First-principles data

| Compound | Space group | Case | Functional | Remark | Result | experimental value |
|---|---|---|---|---|---|---|
| TiGeO4 | Cmmm | on the lattice of SiGeO4 | GGA-PBEsol | - | total (electronic + ionic) dielectric constant 27.5 | - |
| Fe$_{2}$CoPd | P4/mmm | ε_[001] = -2.4%, uniaxial | SevenNet-l3i5 (machine-learned potential) | doubtful: it relaxed to a cell whose proportions differ from the given one's by over 8% | V/N 12.7 Å³ per atom | - |
| ordered Sn$_{0.5}$Ge$_{0.5}$S$_{0.25}$Se$_{0.75}$ | Pm | ε_[100] = +1.2%, uniaxial | PBEsol0 | - | calculated E$_{g}$^dir 1.970 eV | - |
| Hg$_{3}$PAs | P$\bar{6}$m2 | - | GGA-PBEsol | - | E$_{form}$ 0.24 eV atom⁻¹ | - |
| NiClI | - | two-dimensional (2D) nanosheet, strained +0.5% along both in-plane axes | vdW-DF2 | - | maximum spin magnetic moment on a single atom 1.386 μB; elastic strain energy 0.366 meV/atom; average in-plane stress (tensile positive) 0.245 N/m | - |
| NaHgSc$_{2}$Te$_{4}$ | P4/mmm | - | GGA-PBEsol | - | V/N 26.6 Å³ per atom | - |
| Sc$_{2}$Se$_{2}$Te | - | two-dimensional (2D) nanosheet | LDA | doubtful | conduction band minimum below the vacuum level 5.11 eV | - |
| NbAl3 | Cmmm | - | r²SCAN | - | density of states within about 0.2 eV of the Fermi energy 0.468 states/eV per atom; average Fermi velocity 5.570 10⁵ m/s | - |
| CaPd$_{2}$P$_{2}$ | I4/mmm | under biaxial strain of +2% in the (001) plane | PET-OMat-S (machine-learned potential) | without LO-TO splitting | top zone-centre optical mode 418 cm^-1 | - |
| TiV$_{2}$ | Fd$\bar{3}$m | - | LDA | - | V/N 14.0 Å³ per atom | - |
| GeF$_{2}$ | Pnma | +3% uniaxial deformation along [010], cell otherwise fixed | HSE06@PBE | - | calculated E$_{gap}$ 5.29 eV | - |
| TaSiC$_{2}$ | P3m1 | biaxially strained by -1.5% in the (0001) plane, cell otherwise fixed | GGA-PBEsol | - | mean nearest-neighbour distance 1.946 Å; d$_{min}$(C–first shell) 1.898 Å; longest C–X distance (X = first-shell neighbor) 2.145 Å | - |
| hexagonal titanium molybdenum rhenium sulfide TiMo2ReS8 | P-6m2, no. 187 | - | rev-vdW-DF2 | - | V/N 18.0 Å³ per atom | - |
| Ba$_{2}$ZrMoO$_{6}$ | Fm$\bar{3}$m | ε_[111] = -3.6%, uniaxial | r²SCAN | doubtful | maximum spin magnetic moment on a single atom 0.986 μB | - |
| Fe$_{6}$Ga$_{2}$C | P4/mmm | - | WC | - | net magnetic moment μ 1.14 μ_B/atom | - |
| hcp Fe | - | under biaxial strain of +2.25% in the (10$\bar{1}$0) plane | GGA-PBE | doubtful | lowest zone-center optical phonon frequency (negative if imaginary) 216.9 cm^-1 | - |
| Mg3Zn3W2N8 | Pm | +3% biaxial strain in the (001) plane, other dimensions held | GGA-PBEsol | - | mean nearest-neighbour distance 1.962 Å; d$_{min}$(Mg–first shell) 2.097 Å; longest Mg–X distance (X = first-shell neighbor) 2.177 Å | - |
| Ga2Al2GeO8 | C2/m | -0.5% uniaxial strain along [010] | GGA-PBEsol | - | V/N 10.3 Å³ per atom | - |
| BeMnSeS | Pmm2 | - | GGA-PBEsol | not the ground state | calculated E$_{gap}$ 0.00 eV | - |
| MnFe3 | P4/mmm | - | LDA | - | V/N 10.4 Å³ per atom | - |
| ordered In$_{0.5}$Ga$_{0.5}$N | Pmc2$_{1}$ | +1.5% uniaxial deformation along [010], cell otherwise fixed | GGA-PBEsol | without LO-TO splitting | top zone-centre optical mode 634 cm^-1 | - |
| NiPt | Pm$\bar{3}$m | - | GGA-PBE | - | V/N 13.3 Å³ per atom | - |
| cubic PbHfO$_{3}$ | - | - | GLLB-SC | - | calculated E$_{gap}$ 4.69 eV | PbHfO3 (perovskite, Pbam): band gap 3.4 eV (optical measurement) |
| YScSi2O7 | C2/c | C2 order with 33% unlike pairs | GGA-PBEsol | - | calculated E$_{gap}$ 4.50 eV | - |
| Ti$_{3}$NbC$_{4}$ | P$\bar{4}$3m | ε_[110] = +1%, uniaxial | LDA | - | V/N 12.8 Å³ per atom | - |
| TaTiO4 | Cmmm | -0.75% biaxial strain in the (100) plane | GGA-PBE | - | density of states within about 0.2 eV of the Fermi energy 0.514 states/eV per atom; spin polarization near the Fermi level 55.18 %; maximum spin magnetic moment on a single atom 0.485 μB; elastic strain energy 2.223 meV/atom; direction-averaged in-plane stress σ$_{ip}$ (positive for tension) -3.833 GPa | - |
| Cs$_{3}$Bi$_{7}$Se$_{12}$ | Cm | +2% uniaxial deformation along [100], cell otherwise fixed | GGA-PBE | - | harmonic mean of the directional hole effective masses 0.309 m₀ | - |
| TiV$_{3}$Co$_{4}$Si$_{4}$ | Pm | - | PET-OMat-S (machine-learned potential) | - | E$_{form}$ -0.65 eV atom⁻¹ | - |
| LiCaP | P-62m | - | GGA-PBEsol | - | CBM effective mass 0.35 m₀ | - |
| CoNiGeSi | Pmm2 | ε_[001] = +0.8%, uniaxial | GGA-PBE | doubtful: it relaxed to a cell whose proportions differ from the given one's by over 8% | density of states within about 0.2 eV of the Fermi energy 0.572 states/eV per atom; average Fermi velocity 2.935 10⁵ m/s; elastic strain energy 0.648 meV/atom; uniaxial tensile stress (negative in compression) 2.133 GPa | - |
| Cu$_{6}$PbGa | Pmm2 | - | r²SCAN | - | density of states within about 0.2 eV of the Fermi energy 0.281 states/eV per atom | - |
| ordered Cd$_{0.5}$Zn$_{0.5}$C$_{2}$N$_{2}$S$_{2}$ | I$\bar{4}$ | ε_[001] = +1.2%, uniaxial | GGA-PBEsol | - | a-axis length 11.01 Å; unit cell dimension c 4.737 Å; ρ 2.372 g/cc; mean nearest-neighbour distance 1.459 Å; d$_{min}$(C–first shell) 1.175 Å; longest C–X distance (X = first-shell neighbor) 1.175 Å | unstrained Cd0.5Zn0.5C2N2S2 (I-4): a = 11.135, c = 4.376 Å (X-ray diffraction) |